Computed values

PBEsol gives NiNaF₃ (No. 221) (remark: doubtful) a V/N of 11.7 Å^3/atom. Experiment gives NiNaF3 (Pnma) a volume of 11.42 Å³/atom (diffraction). CHGNet 0.3.0 (machine-learned potential) predicts that SnSi₂O₆ (No. 5) ((001) plane strained biaxially by -2.25%) has a V/N of 15.2 Å^3/atom. SevenNet-l3i5 (machine-learned potential) predicts that SnSi5C4Ge2 (Cm) has a V/N of 14.6 Å^3/atom. LDA predicts that ordered PbS₀.₅Se₀.₅ (No. 166) has a V/N of 25.8 Å^3/atom. GFN1-xTB (tight binding) gives B1 lead selenide (+1.6% strain applied along the [110] axis) a V/N of 26.1 Å^3/atom. Experiment gives unstrained PbSe (Fm-3m) a volume of 28.71 Å³/atom (diffraction). GFN1-xTB (tight binding) predicts that Ga₂Al₂BP₅ (No. 160) (-1.5% strain applied along the [112̄0] axis) has a V/N of 19.9 Å^3/atom. SevenNet-l3i5 (machine-learned potential) predicts that Sr2RuSnO6 (C2/m) has a V/N of 13.3 Å^3/atom. revPBE gives ordered In₀.₅Al₀.₅N (No. 160) (under 1.5 GPa pressure) a V/N of 13.3 Å^3/atom. PBEsol predicts that bismuth niobate (No. 65) (under 12 GPa pressure) has a V/N of 13.1 Å^3/atom. As measured, BiNbO4 (P-1) at ambient pressure has a volume of 13.55 Å³/atom (diffraction). MACE-MPA-0 (machine-learned potential) predicts that ordered Al₀.₅In₀.₅CuO₂ (No. 164) has a V/N of 12.3 Å^3/atom. MACE-MPA-0 (machine-learned potential) gives Ba₃HfTi₂O₉ (No. 123) a V/N of 13.7 Å^3/atom. PET-OMat-S (machine-learned potential) predicts that Cd4MnS5 (R3m) (-2% biaxial strain in the (0001) plane) has a V/N of 24.7 Å^3/atom.